Ir3Fe (space group Pm-3m, No. 221)
functional: WC
magnetization M: 0.78 μ_B/atom

Co5Ag3 (space group P3m1), no spin
functional: AM05
density of states N(E) averaged over approximately E_F ± 0.2 eV: 2.355 states/eV per atom

Co3Os2Ge (space group P-3m1, No. 164)
functional: DFT-LDA
calculated E_gap: 0.00 eV

carbon disulfide (space group P42/mnm, No. 136), at 4.5 GPa
functional: DFT-LDA
remark: without LO-TO splitting
top zone-centre optical mode: 1526 1/cm
measured: CS2 (Cmce) at ambient pressure: highest zone-centre phonon = 1530 cm⁻¹ (ATR infrared)

BeZn7Se7Te (space group P3m1, No. 156)
functional: DFT (PBEsol)
electron effective mass: 0.10 m_e

rock-salt TaC (space group Fm-3m), -1.6% biaxial strain in the (001) plane
functional: rVV10
volume: 11.1 Å³/atom
measured: unstrained TaC (Fm-3m): volume = 11.04 Å³/atom (diffraction)

Bi3Ag4Ca4Sb (space group I4mm, No. 107)
functional: r2SCAN meta-GGA
lowest zone-centre optic mode frequency (negative when imaginary): 20.62 1/cm

V8Re (space group I4/mmm)
functional: OFR2
calculated E_gap: 0.00 eV

VPt2S2Se4 (space group P-3m1), no spin
functional: r2SCAN+D3(BJ)
density of states N(E) averaged over approximately E_F ± 0.4 eV: 0.552 states/eV per atom
energy relative to the solution obtained from ferromagnetic initial spins: 466.1 meV per V atom

Al3B4N6As (space group R3m, No. 160), -0.8% biaxial strain parallel to (0001)
functional: MS-PBEl
density of states N(E) averaged over approximately E_F ± 0.4 eV: 0.057 states/eV per atom
strain energy: 1.667 meV/atom
average in-plane stress (tensile positive): -3.573 GPa

Ga3Ti5 (space group Cmmm, No. 65)
functional: DFT (PBEsol)
bulk modulus B_0: 128 GPa

rhombohedral sulfur (space group R-3, No. 148)
functional: PET-OMAD-S+D3(BJ) (machine-learned potential)
remark: without LO-TO splitting
top zone-centre optical mode: 447 1/cm
measured: highest zone-centre phonon = 471 cm⁻¹ (183 K, Raman)